DFT results

crystal & symmetry & system & functional & remark & result & experiment \\
\hline
Cu$_2$MgGeSe$_4$ & I$\bar{4}$2m & neutral missing selenium atom (V$_\text{Se}$) & r²SCAN & - & change in net magnetic moment per vacancy 0.00 μ_B & - \\
EuYIn & P6$_3$/mmc & (10$\bar{1}$2) face & RPBE & - & adsorption energy of atomic nitrogen at the GGA-RPBE level -2.29 eV & - \\
Nb$_2$Te$_3$ & C2/m & - & r²SCAN & - & formation energy -0.53 eV per atom & - \\
calcite-type aluminium orthoborate & - & - & HSE & - & electron Fermi-surface complexity factor calculated with the HSE06 hybrid functional 2; m$_e$* (HSE06, lightest direction) 0.93 m_0; HSE06 conduction-band effective mass in the heavy-mass direction 0.99 m_0; minimum vertical separation between the two lowest conduction bands near the CBM (HSE06) 0.80 eV; assured Fermi surface complexity factor for electrons from HSE06 2; assured HSE06 electron DOS effective mass 1.48 m_0 & - \\
La$_4$Au$_2$O & Cmce & - & r²SCAN & - & crystal density 8.41 g/cc; energy relative to competing phases 38 meV per atom; cohesion energy 5.00 eV per atom; Fermi-level density of states 0.86 per eV per atom & - \\
alpha-YPS & - & interstitial tellurium (Te$_\text{i}$) & the study of a defect (r²SCAN, against HSE06's band edges) & - & formation energy of the defect with the Fermi level at mid-gap, under growth conditions that favour it 5.36 eV; formation energy of the interstitial with the Fermi level at midgap, referenced to the pure element 5.36 eV & - \\
Sc$_3$Os$_2$Tl & P4/mmm & - & r²SCAN & - & modulus of rigidity 60 GPa; Young's modulus (Y) 154 GPa & - \\
Heusler MgNi$_2$Sb & - & - & GGA-PBEsol & - & formation energy -0.25 eV per atom & - \\
HfRuSb & F-43m & (111) surface & r²SCAN & - & γ$_{surf}$ 1.49 J m-2 & - \\
AgMg$_2$GaS$_4$ & Pmn2$_1$ & - & HSE & - & calculated smallest valence-to-conduction band separation at the same k-point 3.43 eV & - \\
SrSb2 & P21/m & (001) surface & r²SCAN+rVV10 & perhaps lowered by a distortion & γ$_{surf}$ 0.61 J m-2 & - \\
Ba$_3$V$_4$O$_{13}$ & C2/c & - & r²SCAN+U & - & crystal density 4.05 g/cc; energy relative to competing phases 2 meV per atom & - \\
Ag$_{16}$BiGa$_7$B$_8$S$_{32}$ & I$\bar{4}$ & - & HSE & - & volume per atom 19.3 Å^3/atom & - \\
CaB$_2$C$_2$ & I4/mcm & (101) face & r²SCAN & - & γ$_{surf}$ 1.49 J m-2 & - \\
MgBe2N2 & P-3m1 & - & r²SCAN & - & crystal density 3.09 g/cc; energy relative to competing phases -93 meV per atom; cohesion energy 4.99 eV per atom & - \\
LaIr$_2$Al$_9$ & I4$_1$/amd & (110) face & r²SCAN & - & γ$_{surf}$ 1.20 J m-2 & - \\
ordered Hg$_{0.5}$Cd$_{0.5}$O & R$\bar{3}$m & - & HSE & - & volume per atom 16.6 Å^3/atom & Hg0.5Cd0.5O (C2/m): volume 15.04 Å³/atom (diffraction) \\
chalcopyrite copper aluminum selenide & I$\bar{4}$2d & - & r²SCAN & - & volume per atom 21.6 Å^3/atom & volume 21.54 Å³/atom (diffraction) \\
Ce3Rh4Si4 & Immm & - & r²SCAN & - & volume per atom 18.7 Å^3/atom & - \\
Sc$_2$Ti$_3$Si$_4$ & P2$_1$/c & - & r²SCAN & - & elongation of the equilibrium crystal habit 1.02; Wulff shape flatness 1.08; Wulff area fraction of the main facet family 18 %; area-averaged γ of the equilibrium crystal shape (ECS) 1.94 J m-2; formation energy ΔE$_f$ for a 5 nm crystallite -0.622 eV per atom; ECS sphericity 0.96 & - \\
BiAlTeCl$_4$ & I$\bar{4}$ & - & HSE06 with spin-orbit coupling & - & offset of the lowest direct bandgap above the fundamental bandgap (HSE06 hybrid functional with spin–orbit interaction) 0.03 eV; decrease in the HSE06 bandgap on including SOC 1.43 eV & - \\
Gd$_4$NiTe$_2$ & Pnma & - & r²SCAN & - & crystal density 8.16 g/cc; energy relative to competing phases 3 meV per atom; cohesion energy 4.62 eV per atom; Fermi-level density of states 0.67 per eV per atom & - \\
Pd$_3$S$_2$ & R32 & (10$\bar{1}$1) face & RPBE & - & adsorption energy of atomic hydrogen at the GGA-RPBE level 0.20 eV & - \\
Mn$_3$Fe$_2$Ge$_3$ & P6$_3$/mcm & - & r²SCAN & - & formation energy -0.14 eV per atom & - \\